Simulation summary

Compound	Symmetry	Functional	Result	observed
tetragonal BeClF	P41, no. 76	r2SCANh	computed smallest direct gap 8.05 eV; mass density 2.00 g/cm³; signed distance to the hull of all other phases (positive above) 41 meV atom⁻¹	-
orthorhombic TlFe2F7	Pmc21, no. 26	r2SCAN+U	enthalpy of formation -2.52 eV atom⁻¹	-
orthorhombic Li2CrO2	Immm, no. 71	r2SCAN+rVV10	site magnetic moment (max.) 2.81 μB; magnetization 0.00 T; energy advantage of parallel spin alignment over the best alternative arrangement -220.5 meV per magnetic atom	-
(PH3)(HF)2	P1	r2SCAN+D4	computed smallest direct gap 5.97 eV	-
tetragonal SrAl2Si2	P4/nmm, no. 129	DFT-r2SCAN	mass density 3.15 g/cm³; energy of cohesion 3.89 eV atom⁻¹; density of states at the Fermi energy 0.314 per eV per atom	-
orthorhombic V2TeSeI2	Imm2, no. 44	DFT-HSE06	computed electronic band gap 0.83 eV	-
Na6CaSe4	P63mc	r2SCAN+rVV10	mass density 2.79 g/cm³; signed distance to the hull of all other phases (positive above) 102 meV atom⁻¹; energy of cohesion 3.15 eV atom⁻¹	-
rhombohedral MnRuF6	R-3, no. 148	r2SCAN+U	average volume per atom 13.2 Å^3/atom	-
U3Si2	P4/mbm	DFT-r2SCAN	total magnetic moment per atom 0.00 Bohr magnetons per atom	-
monoclinic Mg2ZnN2	C2/c, no. 15	DFT-r2SCAN	total magnetic moment per atom 0.00 Bohr magnetons per atom	-
SrCu2SiSe4	Ama2	DFT-PBE	enthalpy of formation -0.65 eV atom⁻¹	-
α-SnS	Pnma, no. 62	DFT-r2SCAN	total magnetic moment per atom 0.00 Bohr magnetons per atom	-
α-quartz-type FePO4	P3121, no. 152	r2SCAN+U	volume increase of the Li-filled structure relative to the unfilled host -5.2 %; average Li insertion potential vs. Li metal 3.17 V; average binding energy of interstitial Li 3.17 eV atom⁻¹; lithium uptake in atoms per formula unit 1; energy of the Li-filled structure relative to competing phases 29 meV atom⁻¹	-
monoclinic Al2Sb4O13	C2/m, no. 12	DFT-r2SCAN	total magnetic moment per atom 0.00 Bohr magnetons per atom	-
hexagonal VO	P63/mmc, no. 194	r2SCAN+U	enthalpy of formation -2.10 eV atom⁻¹	VO (face-centred cubic, Fm-3m): formation enthalpy = -431.8 kJ/mol (298 K)
face-centered cubic Ba	-	DFT-r2SCAN	average volume per atom 67.1 Å^3/atom	Ba (Im-3m): volume = 63.44 Å³/atom (300 K, diffraction)